Calculated properties

Task: estimate the SevenNet-l3i5+D3(BJ) (machine-learned potential) result for AgO2Rb (Pmmm) (remark: without LO-TO splitting).
Answer: highest Γ-point phonon frequency 520 cm⁻¹

Q: What does r²SCAN+D3(BJ)-ATM give for β-lithium aluminide?
A: The electronic density of states near the Fermi level (within about 0.2 eV) is 0.153 states/eV per atom, the Fermi velocity averaged over the Fermi surface is 5.206 10⁵ m/s, the intraband plasma frequency ωp (isotropic average) is 2.494 eV and the (ρλ)_avg over directions is 42.59 10⁻¹⁶ Ω m².

Q: What does rev-vdW-DF2 give for Hf3TaSe6Te2 (P2/m)?
A: The cell volume per atom is 25.8 Å^3/atom.

Task: estimate the MACE-MPA-0 (machine-learned potential) result for cadmium telluride (CdTe) (+1.6% [110] uniaxial strain).
Answer: ΔE vs. the undeformed cell 0.942 meV atom⁻¹ and uniaxial normal stress (compression negative) 0.512 GPa

Task: estimate the SevenNet-0 (machine-learned potential) result for CsI4K2Rb (P2/m) (under 1 GPa pressure).
Answer: cell volume per atom 47.1 Å^3/atom

Task: estimate the optB88-vdW result for F3MoO3Rb3 (R3).
Answer: cell volume per atom 18.9 Å^3/atom

Task: estimate the TASK result for Pb2SSb2Te4 (R3m).
Answer: electron effective mass 0.38 m_e

Q: What does rSCAN give for CaCu2PSi (I4mm)?
A: The electronic density of states near the Fermi level (within about 0.2 eV) is 0.194 states/eV per atom.

Task: estimate the r²SCAN+D3(BJ) result for 1T-HfS2 (P-3m1) (at 1.5 GPa).
Answer: volume strain εV -3.920 %

Task: estimate the PBEsol result for Br4ORbV (C2) (remark: doubtful).
Answer: average ε∞ 4.842 and n∞ (orientational average) 2.200

Task: estimate the r²SCAN+D3(BJ) result for CSe2TaV (P3m1).
Answer: electronic density of states near the Fermi level (within about 0.2 eV) 0.222 states/eV per atom

Task: estimate the PBEsol result for IrTi2V2 (I4/mmm) (remark: without LO-TO splitting).
Answer: highest Γ-point phonon frequency 330 cm⁻¹

Task: estimate the HSE06 result for C38-type manganese aluminum germanide (under 10 GPa pressure) (remark: doubtful).
Answer: cell volume per atom 14.7 Å^3/atom
Experimentally, MnAlGe (P4/nmm) at ambient pressure has a volume of 15.15 Å³/atom (diffraction).

Q: What does HISS give for Ge5S2Se2Te (R3m)?
A: The electron effective mass is 0.24 m_e.

Task: estimate the PET-OMat-S (machine-learned potential) result for HfIrPtAu (Pmmm) (remark: without LO-TO splitting).
Answer: highest Γ-point phonon frequency 163 cm⁻¹

Q: What does vdW-DF3-opt1 give for lead orthogermanate (Pb2GeO4) (P1)?
A: The calculated E_gap is 1.72 eV.

Task: estimate the PBEsol+D3(BJ) result for AlGa3S4Se4Sr2 (Pm).
Answer: hole conductivity effective mass (directional harmonic mean) 0.740 m_e

Task: estimate the PBEsol result for FNa2O2Rh (P-3m1).
Answer: static dielectric constant 8.2

Q: What does PBEsol give for C2HfMo (R3m)?
A: The electronic density of states near the Fermi level (within about 0.2 eV) is 0.079 states/eV per atom.

Task: estimate the r²SCAN+rVV10 result for AlGe3Ni4 (Im-3m).
Answer: cell volume per atom 12.1 Å^3/atom

Q: What does LDA give for zinc germanium phosphide (ZnGeP2) (P-4m2) (under biaxial strain of +3% in the (001) plane)?
A: The ΔE vs. the undeformed cell is 13.92 meV atom⁻¹ and the mean in-plane stress σ∥ (positive = tensile) is 3.650 GPa.

Task: estimate the r²SCAN result for Ag2Al3AuZr3 (P-62m).
Answer: heat of formation -0.37 eV per atom

Task: estimate the PBEsol result for AgCu3Se6Si2 (P1).
Answer: electron effective mass 0.08 m_e

Q: What does r²SCAN give for ScNbO4 (P21/c)?
A: The heat of formation is -3.33 eV per atom.

Q: What does r²SCAN give for La6OSTe4 (C2/m) (under 2 GPa pressure)?
A: The electronic density of states near the Fermi level (within about 0.4 eV) is 0.552 states/eV per atom.

Q: What does r²SCAN give for Mo2BSn (P63/mmc)?
A: The intrinsic resistivity at 300 K is 35.6 uOhm cm.

Task: estimate the DD-r²SCANH result for NiO2F2 (P-1).
Answer: calculated minimum vertical band gap 2.365 eV

Task: estimate the PBEsol result for IrPTe (P213).
Answer: cell volume per atom 18.2 Å^3/atom

Task: estimate the PET-OMat-S (machine-learned potential) result for Pd3AgCu2 (P-3m1) (+1.2% shear strain between [11-20] and [0001]).
Answer: lowest q = 0 optical phonon frequency ν_opt (minus sign if imaginary) 46.22 cm⁻¹

Task: estimate the PBEsol result for Ca2LaS3 (P-3m1) (remark: without LO-TO splitting).
Answer: highest Γ-point phonon frequency 300 cm⁻¹

Q: What does r²SCAN give for SrHg2Ge2 (I4/mmm) (remark: without LO-TO splitting)?
A: The highest Γ-point phonon frequency is 137 cm⁻¹.

Q: What does r²SCAN give for kesterite CZTS (-4.5% uniaxial deformation along [001], cell otherwise fixed)?
A: The ΔE vs. the undeformed cell is 13.47 meV atom⁻¹ and the uniaxial normal stress (compression negative) is -4.962 GPa.